monoclinic C2H7ClN4O5 (P21/c, monoclinic) (at 6 GPa) was studied in DD-RSH-CAM, where its theoretical direct band gap equals 8.890 eV. monoclinic Cd2Hg4S3Se3 (Cm, monoclinic) ((100) in-plane biaxial strain of -2.4%) was studied in HSE12, where its theoretical direct band gap equals 0.812 eV. monoclinic PbSnO3 (C2/m, monoclinic) ((001) in-plane biaxial strain of +0.75%) was studied in revPBE0, where its theoretical direct band gap equals 3.953 eV. Experimentally, unstrained PbSnO3 (Fd-3m) has a band gap of 2.8 eV (powder, UV-vis diffuse reflectance). Within DFT (r2SCAN), orthorhombic Pb2ZnS2Se (Cmc21, orthorhombic) (-1.5% (001) biaxial strain, out-of-plane dimension fixed) is found to have a theoretical direct band gap of 1.737 eV. Within GW (G₀W₀@PBE), monoclinic Tl3AsSeS2 (Cm, monoclinic) is found to have a theoretical direct band gap of 1.445 eV. Within MN12-SX, monoclinic LiSeAsS (Cm, monoclinic) (+1% (100) biaxial strain, out-of-plane dimension fixed) is found to have a theoretical direct band gap of 1.093 eV and a 50th-percentile optical transition energy of 1.778 eV. Within DFT (PBEsol), BaCa3Ge4O12 (Pm) (-2.4% biaxial strain in the (100) plane) is found to have a theoretical direct band gap of 1.666 eV. orthorhombic ZnSiO3 (Ibam, orthorhombic) (+2% strain applied along the [001] axis) was studied in DFT (PBEsol), where its theoretical direct band gap equals 3.522 eV. Within rev-vdW-DF2, trigonal Sn2As2Se5 (P-3m1, trigonal) ([1-100], [0001] shear strain component = +4.5%) (remark: doubtful: the gap is so narrow that the bands may be crossed or inverted) is found to have a theoretical direct band gap of 0.212 eV. Within hybrid DFT (HSE06), rhombohedral In3Al4AsSb6 (R3m, rhombohedral) is found to have a theoretical direct band gap of 0.420 eV. orthorhombic WMo3S6Se2 (Imm2, orthorhombic) was studied in hybrid DFT (HSE06), where its theoretical direct band gap equals 1.483 eV. Within hybrid DFT (HSE06), Sn4TiSSe9 (P3m1) is found to have a theoretical direct band gap of 1.030 eV and a hole effective mass (harmonic mean over directions) of 0.694 m0. Within hybrid DFT (HSE06), monoclinic Na2LiCa6N3Se3 (C2/m, monoclinic) ((100) in-plane biaxial strain of +1.5%) is found to have a theoretical direct band gap of 1.795 eV. C6H4INO (P21) was studied in TASK, where its theoretical direct band gap equals 0.882 eV. BaAlCuTe2Se (Cmc21) was studied in hybrid DFT (HSE06), where its theoretical direct band gap equals 0.835 eV. triclinic Mg4Cd4Te3SSe4 (P1, triclinic) was studied in hybrid DFT (HSE06), where its theoretical direct band gap equals 0.611 eV. orthorhombic PbZrO3 (Amm2, orthorhombic) ([100], [010] shear strain component = +4.5%) was studied in RS-DDH+SOC, where its theoretical direct band gap equals 3.939 eV. Within HSE06+D3, triclinic C2H18CdN2O12S2 (P-1, triclinic) ((001) in-plane biaxial strain of -0.8%) is found to have a theoretical direct band gap of 6.896 eV. monoclinic NaBiPb2O6 (C2/m, monoclinic) was studied in LDA+U, where its theoretical direct band gap equals 0.916 eV. tetragonal KHgPS4 (I-4, tetragonal) was studied in hybrid DFT (HSE06), where its theoretical direct band gap equals 3.489 eV. Within DFT (r2SCAN), tetragonal BiTaO4 (P-4m2, tetragonal) is found to have a theoretical direct band gap of 1.638 eV. Measurements on BiTaO4 (P-1) find a band gap of 3.06 eV (powder, UV-vis diffuse reflectance). MgSn2S2Se (I4mm) was studied in hybrid DFT (HSE06), where its theoretical direct band gap equals 0.713 eV. Within hybrid DFT (HSE06), orthorhombic SrNb2O6 (Pbcn, orthorhombic) is found to have a theoretical direct band gap of 5.354 eV. As measured, SrNb2O6 (P21/c) has a band gap of 4.18 eV (powder, UV-vis diffuse reflectance absorption edge). Within DD-r2SCANH, ZrGeSi2O8 (Pm) is found to have a theoretical direct band gap of 4.139 eV.